Calculated properties

When Hg₂Cs₂Se₃ (space group C2/m) is calculated with DFT-r2SCAN, the volume is 36.2 Å³ per atom. When CdPbSe₂ (space group P3m1) is calculated with DFT-r2SCAN, the volume is 33.7 Å³ per atom. We ran rigid-ion Morse (force field) on TiZr₃Ba₄O₁₂ (space group P4/mmm) and found that its volume is 14.3 Å³ per atom. We ran DFT-r2SCAN on Pd₂Ge₃ (space group P6₃/mmc) and found that its volume is 17.6 Å³ per atom. We ran DFT-r2SCAN on Be₂BO₃H (space group R-3c) (under biaxial strain of -1.5% in the (0001) plane) and found that its volume is 9.4 Å³ per atom. When Lu2Se3 (space group R-3) is calculated with DFT-r2SCAN, the volume is 27.8 Å³ per atom. We ran DFT-PBEsol on AlVCr (space group I4mm) and found that its volume is 13.1 Å³ per atom. When Hf3Mn2Pd (space group P4/mmm) is calculated with DFT-r2SCAN, the volume is 16.3 Å³ per atom. We ran DFT-PBEsol on Sc5AgS8 (space group F-43m) (+0.5% biaxial strain in the (111) plane) and found that its volume is 21.5 Å³ per atom. We ran PET-MAD-S 1.6+D3(BJ) (machine-learned potential) on C₁₄H₂₄Ge₂ (space group C2/m) (under an applied pressure of 2 GPa) and found that its volume is 8.6 Å³ per atom. When MoAgPt (space group Cmmm) is calculated with DFT-HSE06, the volume is 15.7 Å³ per atom. As measured, Ag (Fm-3m) has a volume of 17.06 Å³/atom (diffraction). We ran DFT (LDA) on silver (space group I4/mmm) and found that its volume is 16.1 Å³ per atom.